Calculated properties

When arsenopyrite-type iridium pernitride (-1% strain applied along the [010] axis) is calculated with hybrid DFT (HSE06), the volume is 9.0 Å³/atom. When Sc2In [I4/mmm] is calculated with DFT (PBEsol), the density of states within about 0.2 eV of the Fermi level is 1.151 states/eV per atom and the mean Fermi velocity is 2.173 10⁵ m/s. When Sr3V2O8 [R-3m] (+1.5% uniaxial strain along [1-100], other dimensions held) is calculated with hybrid DFT (HSE06), the calculated smallest direct gap is 5.407 eV. Experiment gives unstrained Sr3V2O8 (rhombohedral, R-3m) an optical gap of 3.85 eV (fundamental absorption boundary, optical absorption). We ran hybrid DFT (HSE06) on monoclinic MgBePbGeAs4 [C2] (at the lattice parameters of MgBeSnPbAs4) and found that its calculated band gap is 0.58 eV. When hcp tungsten is calculated with DFT (LDA), the density of states within about 0.2 eV of the Fermi level is 1.002 states/eV per atom, the mean Fermi velocity is 5.443 10⁵ m/s and the energy relative to the Pm-3n structure is 411.4 meV/atom. We ran DFT (PBEsol) on orthorhombic Li3ClI2 [Imm2] and found that its volume is 27.8 Å³/atom. When hexagonal PbSnSeTe [P63mc] is calculated with DFT (LDA), the mean electron mass is 0.29 m_e. When orthorhombic SrNiAl2 [Cmcm] is calculated with DFT (LDA), the density of states within about 0.2 eV of the Fermi level is 0.507 states/eV per atom. We ran hybrid DFT (HSE06) on CoPt3Ni2Si3 [Imm2] (+0.5% uniaxial strain along [001]) and found that its calculated band gap is 0.00 eV. When rhombohedral Cd2AuZn3 [R-3m] is calculated with PET-OMat-S (machine-learned potential), the elastic constant C44 is 31.12 GPa, the Poisson's ratio (Hill average) is 0.379, the longitudinal speed of sound in a polycrystal is 3.212 km/s, the transverse speed of sound in a polycrystal is 1.418 km/s and the elastic Debye temperature is 182.5 K. We ran SevenNet-l3i5+D3(BJ) (machine-learned potential) on monoclinic Te2O2SeS [Pm] (-1% (001) biaxial strain) (remark: doubtful: it relaxed to a cell whose proportions differ from the given one's by over 8%) and found that its volume is 17.7 Å³/atom. When tetragonal Ta2RuGe2 [P4/mbm] is calculated with PET-OMat-S (machine-learned potential), the lowest optical phonon at the zone centre (negative if imaginary) is 62.67 cm⁻¹. We ran DFT (r2SCAN) on orthorhombic Mo3PtB4 [Pmmm] (+0.5% strain applied along the [100] axis) and found that its volume is 10.4 Å³/atom. When Cu2B2S3Se [Pc] is calculated with DFT (r2SCAN), the shortest distance from S to its first shell of neighbours is 1.930 Å and the longest distance from S to its first shell of neighbours is 1.980 Å. When RuNiAl [P3m1] is calculated with DFT (r2SCAN) (remark: doubtful), the volume is 13.0 Å³/atom. We ran DFT (PBEsol) on trigonal RbLiRhF6 [P312] and found that its lattice constant a is 5.253 Å, its lattice constant c is 6.118 Å, its density is 3.512 g/cm³ and its mean distance to the nearest neighbour is 2.028 Å. We ran DFT (PBEsol) on orthorhombic Ta7In [Cmmm] (at 3 GPa) and found that its density of states within about 0.2 eV of the Fermi level is 0.762 states/eV per atom. We ran hybrid DFT (HSE06) on trigonal CV2 [P-3m1] (-2% (11-20) biaxial strain) (remark: doubtful: the average over energy may be far from the value at the Fermi level itself, and can even change the other way) and found that its density of states within about 0.2 eV of the Fermi level is 0.255 states/eV per atom. When monoclinic Cu2SiSe3 [Cc] is calculated with hybrid DFT (HSE06), the lattice constant a is 6.705 Å, the lattice constant b is 11.84 Å, the lattice constant c is 6.672 Å, the density is 5.167 g/cm³, the mean distance to the nearest neighbour is 2.317 Å and the β of the conventional cell is 107.9 °. In the lab, it shows a = 6.669, b = 11.797, c = 6.633 Å (single crystal, single-crystal X-ray diffraction, on the paper's own axes) and a density of 5.15 g/cm³ (β, monoclinic). We ran hybrid DFT (HSE06) on trigonal LaPtSbO6 [P312] and found that its calculated band gap is 4.21 eV. We ran hybrid DFT (HSE06) on tetragonal KAlSiO4 [I-4] (-1% (001) biaxial strain) and found that its calculated band gap is 6.46 eV. When trigonal BiAs2Te3 [P-3m1] is calculated with r2SCAN+D3(BJ), the volume is 28.9 Å³/atom. We ran HSE12 on tetragonal Fe4Pt4Ni [I4/mmm] (at 4 GPa) and found that its density of states within about 0.2 eV of the Fermi level is 0.304 states/eV per atom, its spin polarisation near the Fermi level is -41.53 % and its largest spin moment on one atom is 3.486 μB. We ran WC on cubic manganese (Mn) [Fm-3m] (at 10 GPa) and found that its volume is 10.1 Å³/atom. In the lab, Mn (I-43m) at ambient pressure shows a volume of 12.20 Å³/atom (diffraction). When Xe [Im-3m] is calculated with rVV10, the mean electron mass is 0.36 m_e. When Rb2AgF5 [P4/mmm] (-0.5% uniaxial strain along [100]) is calculated with hybrid DFT (HSE06) (remark: doubtful), the calculated band gap is 0.43 eV. When ZrMn2Zn3 [P4/mmm] (-3% biaxial strain in the (001) plane, other dimensions held) is calculated with PBEsol+DMFT, the largest lasting moment of a d shell in the paramagnet is 3.166 μB and the largest instantaneous moment of a d shell is 3.368 μB. We ran MS-PBEl on tetragonal NbPt5Zn2 [I4/mmm] (-1% (001) biaxial strain) and found that its density of states within about 0.2 eV of the Fermi level is 0.398 states/eV per atom. When a two-dimensional (2D) nanosheet of Sn4Se3Te (at the lattice parameters of Ge4Se3Te) is calculated with GW (G0W0@r2SCAN) (remark: doubtful: the cells may differ in a second way, such as a distortion that only some of them made, so their differences needn't come from the stated change), the calculated smallest direct gap is 0.839 eV. We ran DFT (r2SCAN) on Ca2AsN3 [Cmc21] and found that its volume is 15.2 Å³/atom. When tetragonal CrPt2Al [P4/mmm] is calculated with DFT (r2SCAN), the density of states within about 0.4 eV of the Fermi level is 0.335 states/eV per atom, the shear modulus (Hill average) is 92.54 GPa, the Young's modulus (Hill average) is 240.2 GPa, the largest spin moment on one atom is 3.568 μB, the Poisson's ratio (Hill average) is 0.298 and the longitudinal speed of sound in a polycrystal is 4.911 km/s. We ran hybrid DFT (HSE06) on orthorhombic K2TlPO4 [Imm2] (+1.5% (001) biaxial strain) and found that its mean electron mass is 0.92 m_e.